As2Ni2Zr in I4/mmm by PET-OMat-S (machine-learned potential) -> volume per atom 15.1 Å^3/atom
ordered Cs2AgP0.5As0.5 in Amm2, -0.8% biaxial strain in the (100) plane by PET-MAD-S 1.6 (machine-learned potential) -> volume per atom 35.6 Å^3/atom
Nb3Ru in Pm-3n, -0.5% uniaxial strain along [111] by PET-OMAD-S (machine-learned potential) -> volume per atom 16.6 Å^3/atom
C2NiPd5 in C2 by HSE -> volume per atom 12.5 Å^3/atom
AgAl3Y4 in Pmm2 by r²SCAN -> volume per atom 24.8 Å^3/atom
Ga2Ir3Nb in P4/mmm, at 5 GPa by SevenNet-l3i5 (machine-learned potential) -> volume per atom 14.8 Å^3/atom
KSnH in P21/m by vdW-DF -> volume per atom 29.8 Å^3/atom
La2NiSb in Pnma by GGA-PBEsol -> volume per atom 26.5 Å^3/atom
Pd2Ge3 in P63/mmc by HSE -> volume per atom 17.5 Å^3/atom
Ti2Zr2O in P4/mmm by r²SCAN -> volume per atom 16.7 Å^3/atom
Al3As2In3P4 in P3m1 by r²SCAN -> volume per atom 23.8 Å^3/atom
Sb4Ta3 in I4/mmm by MACE-MPA-0 (machine-learned potential) -> volume per atom 21.0 Å^3/atom
As2Cu2Ge in I-42d by PET-OMat-S (machine-learned potential) -> volume per atom 19.2 Å^3/atom
stannite-type Cu2HgSnTe4 by r²SCAN -> volume per atom 30.3 Å^3/atom
Cl2O2Pb2Zn in C2/m, +1.5% biaxial strain in the (001) plane by r2SCAN+rVV10 -> volume per atom 20.1 Å^3/atom
MnP-type PdGe in Pnma by BEEF-vdW -> volume per atom 16.9 Å^3/atom; vs observed: volume 15.75 Å³/atom (diffraction)
CIn6N2 in C2/m by HSE -> volume per atom 17.2 Å^3/atom
Zr5W2 in R-3m by PET-MAD-S 1.6 (machine-learned potential) -> volume per atom 20.8 Å^3/atom
C2CaCoOs in I-4m2 by HSE -> volume per atom 13.0 Å^3/atom
rock-salt InN in Fm-3m, -2.4% biaxial strain in the (001) plane by GGA-PBEsol -> volume per atom 12.2 Å^3/atom; vs observed: unstrained InN (P63mc): volume 15.39 Å³/atom (diffraction)
Na2NbO4Tl in I-42m by HSE -> volume per atom 17.0 Å^3/atom
Li3GaTe4 in I-42m by PET-OMat-S (machine-learned potential) -> volume per atom 29.6 Å^3/atom
Sn2Cd3Se4Te in Imm2 by MACE-MPA-0 (machine-learned potential) -> volume per atom 34.7 Å^3/atom
S2SeZn3 in P63mc, at 2 GPa by SCAN -> volume per atom 19.9 Å^3/atom